Computed values

HSE06 run on C₁₆H₃₀Si₂ (space group P1̄, #2) finished: computed direct gap Eg^dir = 4.94 eV, computed energy gap including spin-orbit interaction = 4.85 eV
r2SCAN run on SrCaIn₄O₈ (space group R3m, #160) finished: effective mass of holes in the a–b plane = 8.9 m₀, hole effective mass along [001] = 6.6 m₀
r2SCAN run on Ba₄AuZn₃ (space group Pmm2, #25) finished: L* (CIELAB colour) = 81, redness (a*) = 0.00, b* = 13, CIELAB chroma = 13
r2SCAN run on Ba₂Cu₄SnSb₃ (space group P4̄m2, #115), 119Sn Mössbauer effect finished: Sn Mössbauer isomer shift with respect to CaSnO₃ or SnO₂ = 2.33 mm/s, Mössbauer quadrupole splitting of tin = 2.20 mm/s, electric field gradient Vzz at Sn = -26.6 ×10²¹ V/m², EFG asymmetry parameter η at the Sn site = 0.00
r²SCAN+rVV10 run on RbPu₂SbS₈ (space group Cm, #8) finished: magnitude of ms(Pu) with SOC = 3.83 μB, total spin mag. moment incl. SO coupling = 7.72 μB per formula unit
r2SCAN run on Ba5GeSi2 (space group I4/mcm) finished: electric field gradient Vzz at Ge = 1.55 ×10²¹ V/m², EFG asymmetry parameter η at the Ge site = 0.00, Ge quadrupolar coupling magnitude = 7.37 MHz, maximum germanium nuclear quadrupole resonance (NQR) frequency = 1.23 MHz, electric field gradient Vzz at Si = 2.00 ×10²¹ V/m², EFG asymmetry parameter η at the Si site = 0.05
r2SCAN run on ZrAgZn₁₇ (space group R3m, #160) finished: average net Bader charge per Zr atom = 1.44 e, average net Bader charge per Ag atom = -0.20 e, average net Bader charge per Zn atom = -0.07 e
r²SCAN+rVV10 run on C₆H₈O₅ (space group P2/c, #13) finished: V/N = 8 Å³/atom; vs experimental value: volume = 8.54 Å³/atom (203 K, diffraction)
r2SCAN run on ScRh3Si7 (space group R-3c) finished: ⟨ε2^inter⟩ (800–2500 nm) = 16
r2SCAN run on Cu₂GeSeS₂ (space group Imm2, #44) finished: B0 = 76 GPa
r2SCAN run on RuPd₃As₂ (space group Ibam, #72) finished: average net Bader charge per Ru atom = -0.02 e, average net Bader charge per Pd atom = -0.04 e, average net Bader charge per As atom = 0.07 e
r2SCAN run on MgIn₂Sn₂ (space group P4/mbm, #127) finished: DOS(EF) (with SOC) = 0.43 per eV per atom